Computed values

## PbO, sheet, +0.5% in-plane biaxial strain
DFT-PBE results
elastic strain energy: 0.244 meV per atom
average in-plane stress σ2D (+ tensile, − compressive): 0.262 N/m

## Ni6FeMn [P4/mmm, no. 123], biaxially strained by +1% in the (100) plane
DFT-PBEsol results
magnetic moment per atom: 1.20 μB per atom

## FeCdO2 [P4/mmm, no. 123], lattice fixed to that of CaFeO2
DFT-PBEsol results
avg. NN distance rNN: 2.035 Å
average nearest-neighbor distance at the 8-coordinate Cd site: 2.466 Å

## Al3In2BN6 [Cm, no. 8]
HSE06@PBE results
theoretical Eg: 2.73 eV

## PbBrI [F-43m], at 4 GPa
PET-OMAD-S+D3(BJ) (machine-learned potential) results
remark: without LO-TO splitting
maximum zone-center phonon frequency (no LO-TO splitting): 121 1/cm

## Ge2Sn3O10 [Cmmm, no. 65]
DFT-r2SCAN results
average volume per atom: 10.9 A^3/atom

## Zn6Te5S [P31m, no. 157]
MACE-MPA-0 (machine-learned potential) results
lowest zone-centre optic mode frequency (negative when imaginary): 44.63 1/cm

## Sr2RuSnO6 [I4/m]
LDA (VWN) results
theoretical Eg: 0.00 eV

## marcasite FeTe2 [Pnnm, no. 58], uniaxial strain ∥ [010]: -1%
PET-OMat-S (machine-learned potential) results
remark: without LO-TO splitting
maximum zone-center phonon frequency (no LO-TO splitting): 264 1/cm

## Hf5O4N [R-3m]
DFT-r2SCAN results
average volume per atom: 11.7 A^3/atom

## Al2AsP [P-4m2, no. 115], lattice fixed to that of Ga2AsP
GFN1-xTB (tight binding) results
lowest zone-centre optic mode frequency (negative when imaginary): 100.7 1/cm

## VRbGe3O8 [Cm, no. 8]
PBE+U results
magnetic moment per atom: 0.00 μB per atom

## CaHfAu2Sn4 [P4/mmm]
PET-OMAD-S (machine-learned potential) results
average volume per atom: 21.6 A^3/atom

## SnGeSi6 [P-42m, no. 111], at 2 GPa
DFT-PBE results
remark: doubtful: the gap is so narrow that the bands may be crossed or inverted
theoretical minimum direct energy gap: 0.099 eV

## Sn2GeSiO8 [Cmmm, no. 65]
rigid-ion Morse (force field) results
bulk modulus B: 254 GPa

## FeMnSc2Si2 [P-4m2, no. 115]
DFT-PBEsol results
D_calc: 4.676 g/cm3
avg. NN distance rNN: 2.489 Å
a: 3.713 Å
lattice parameter c: 6.616 Å
average nearest-neighbor distance at the 8-coordinate Sc site: 2.817 Å

## w-InN, under biaxial strain of +2.4% in the (0001) plane, other dimensions fixed
DFT-PBE results
elastic strain energy: 15.41 meV per atom
direction-averaged in-plane stress σip (positive for tension): 6.260 GPa

## V2LiO4 [Fd-3m, no. 227]
DFT (LDA) results
magnetic moment per atom: 0.25 μB per atom

## B2NAs [P-4m2, no. 115], biaxially strained by +1% in the (110) plane
DFT (LDA) results
remark: doubtful: differences from other cells or methods may come from unequal k-meshes, smearings or other settings
lowest zone-centre optic mode frequency (negative when imaginary): 308.6 1/cm

## CsCl-type RhMn, biaxially strained by -1% in the (001) plane
revPBE results
theoretical Eg: 0.00 eV

## NbLaO4 [Cmmm, no. 65], at 1.5 GPa
HSE06@PBE results
theoretical Eg: 3.91 eV
observed: NbLaO4 (monoclinic fergusonite, C2/c) at ambient pressure: band gap = 4.35 eV (powder, UV-vis diffuse reflectance)

## WVC2 [Pmm2, no. 25], biaxially strained by -3% in the (001) plane
DFT-r2SCAN results
a: 2.682 Å
b-axis lattice constant: 2.788 Å
lattice parameter c: 5.077 Å
D_calc: 11.32 g/cm3
avg. NN distance rNN: 2.116 Å
minimum distance from W to its nearest neighbors: 2.146 Å

## Zn6AuNi5 [Pmmm, no. 47], biaxially strained by +3% in the (100) plane
DFT (LDA) results
average volume per atom: 11.7 A^3/atom

## Ga2YN3 [P-3m1, no. 164]
DFT-r2SCAN results
remark: without LO-TO splitting
maximum zone-center phonon frequency (no LO-TO splitting): 637 1/cm